DFT results

Compound; Symmetry; System; Functional; Remark; Cell volume per atom [Å^3/atom]; lab value
orthorhombic RuSe2; Pnnm; -; DFT-HSE06; -; 18; RuSe2 (Pa-3): volume = 17.42 Å³/atom (diffraction)
rhombohedral ZrMo2N3; R32; -; MACE-MPA-0 (machine-learned potential); doubtful: it relaxed to a cell whose proportions differ from the given one's by over 8%; 11; -
triclinic Hf2ZrTaSe2Te6; P1; -; rVV10; -; 29; -
GeSi2; P-3m1; at 1 GPa; DFT-PBEsol; -; 21; -
orthorhombic GaAl4PAs4; Imm2; at 6 GPa; GFN1-xTB (tight binding); -; 20; -
tetragonal W2Mo2Ge3Si5; P4mm; -; r2SCAN+rVV10; -; 14; -
Sc6O; P-31m; -4.5% uniaxial strain along [0001]; DFT-r2SCAN; -; 20; -
tetragonal V2In; I4/mmm; -; DFT-r2SCAN; -; 16; -
cubic GaAs; -; +4.5% uniaxial strain along [001]; DFT-PBEsol; -; 23; unstrained GaAs (F-43m): volume = 22.59 Å³/atom (diffraction)
rhombohedral InAl4P3As2; R3m; at 3 GPa; PET-OMAD-S+D3(BJ) (machine-learned potential); -; 21; -
tetragonal ScAuAg; I4mm; -; DFT-PBEsol; -; 18; -
tetragonal Ca2PtAu; P4/mmm; -; TM; -; 22; -